According to DFT-r2SCAN, the Zn2CuNi (110) surface (space group Pmmm) (4.2 Å thick film) (remark: doubtful: it includes the strain energy of another functional's geometry) has a surface energy γ of 1.36 J/m2.

According to AM05, a (110) thin film of GeNiSi (with a thickness of about 8 Å) has a N(E) within ~0.2 eV of E_F of 0.284 states/eV per atom.

According to DFT (LDA), a two-dimensional (2D) nanosheet of Nb2PdS6 (space group C2/m) (1-layer) has a work function of 5.83 eV.

According to vdW-DF-cx, YBi2SbS6 (space group Cm) has a calculated energy band gap of 0.96 eV.

At the DFT-PBEsol level, In2Ga4Al6As3P9 (space group P1) shows a mass per unit volume of 3.741 g/cm³, a ⟨d_NN⟩ of 2.385 Å, a length of lattice vector a of 7.885 Å, a unit cell dimension b of 7.886 Å, a length of lattice vector c of 10.44 Å and an average distance d_avg from As to the 4 nearest atoms of 2.457 Å.

According to DFT-r2SCAN, Hg substituting for In (site 3 of 4) in In7AlN8 (space group P-42m) (14.3% Hg) has a length of lattice vector a of 4.908 Å, a length of lattice vector c of 10.02 Å, an average distance from the dopant site to its 4 nearest neighbors of 2.298 Å and a volume change per atom of 1.375 %.

At the DFT-PBE level, the ordered Ga0.5Al0.5N (11-20) surface (space group P3m1) (9.4 Å thick film) (remark: doubtful: it includes the strain energy of another functional's geometry) shows a surface energy γ of 2.00 J/m2.

According to PBE0, ordered PbS0.5Se0.5 (space group P4mm) has a calculated largest energy gap near the Fermi level of 1.378 eV and a calculated highest occupied to lowest unoccupied eigenvalue gap of 1.378 eV. As measured, PbS0.5Se0.5 (alloy, Fm-3m) has a band gap of 0.33 eV (300 K).

At the DFT-r2SCAN level, the rock-salt SiC (001) surface (4.1 Å thick film) shows a N(E) within ~0.2 eV of E_F of 0.450 states/eV per atom.

According to DFT (LDA), a substitutional P impurity at the S site in BiSbSTe2 (space group R3m) (1/7 substitution) (remark: doubtful: it includes the strain energy of another functional's geometry) has an energy of substitution of 1.51 eV.

At the DFT-PBE level, Mo5WTaP7 (space group P3m1) shows a N(E) within ~0.4 eV of E_F of 0.400 states/eV per atom.

At the rev-vdW-DF2 level, Al substituting for Ti in ZrTiSe3Te (space group Pm) (1 in 4) shows an energy of substitution of 1.61 eV.

According to PBE0@PBE, wurtzite Si0.5Ge0.5 (space group P63mc) has a calculated largest energy gap near the Fermi level of 1.563 eV and a calculated highest occupied to lowest unoccupied eigenvalue gap of 1.563 eV. Measurements on Si0.5Ge0.5 (alloy, amorphous) find an optical gap of 1.45 eV (film, hydrogenated a-Si,Ge:H, about 50 at.% Ge, glow discharge, Tauc plot).

At the DFT (LDA) level, a sheet of MoReS4 (space group C2/m) (1 layer) shows a N(E) within ~0.2 eV of E_F of 0.517 states/eV per atom.

According to DFT-PBEsol, a neutral Se interstitial in Sc2ZrAs2Se2 (space group Pmmm) (28-atom cell, from the pure elements) has a formation energy E_f of -0.10 eV.

At the DFT-r2SCAN level, tetragonal zircon BiVO4 (space group I41/amd) shows a mean atomic volume of 14.4 A^3/atom. When it is measured, the volume is 14.63 Å³/atom (diffraction).